Calculated properties

Compound  Space group  Case  Functional  Result  experiment
D022 VPt3  I4/mmm, tetragonal  alternating spin-up and spin-down (001) planes  TM  net magnetization 0.00 Bohr magnetons per atom  VPt3 (I4/mmm): saturation moment per atom 0.025 μB (4.2 K, high-field magnetization to 150 kOe)
ordered Si0.5Ge0.375Sn0.125  Cmm2, orthorhombic  -  HSE06  theoretical lowest direct bandgap 0.628 eV; median optical transition energy 4.091 eV  -
wurtz-kesterite Cu2ZnSiS4  -  -  HSE06  theoretical lowest direct bandgap 3.102 eV  Cu2ZnSiS4 (wurtz-stannite, Pmn21): smallest direct gap 3.39 eV (single crystal, E perpendicular to c, extrapolated to 0 K, piezoreflectance)
BaLaFe2O5  P4/mmm, tetragonal  -  PBEsol+DMFT  theoretical bandgap energy 0.00 eV  -
TiNiSi4  F222, orthorhombic  -  r2SCAN+rVV10  volume 13.0 Å3/atom  -
NbAu4  I4/mmm, tetragonal  -  SevenNet-l3i5 (machine-learned potential)  K_0 157 GPa  -
hexagonal PdTe  -  shear strain of +3.38% between the [1-100] and [0001] directions  vdW-DF2  density of states N(E) averaged over approximately E_F ± 0.2 eV 0.514 states/eV per atom; average band velocity magnitude at E_F 5.670 10⁵ m/s  -
Fr2NaLiSe2  P-4m2, tetragonal  -  PET-MAD-S 1.6 (machine-learned potential)  isotropic shear modulus μ (Hill approximation) 7.63 GPa; VRH-averaged elastic modulus E 20.17 GPa; elastic tensor component C11 32.77 GPa; elastic tensor component C12 12.22 GPa; elastic tensor component C13 16.02 GPa; elastic tensor component C33 19.45 GPa  -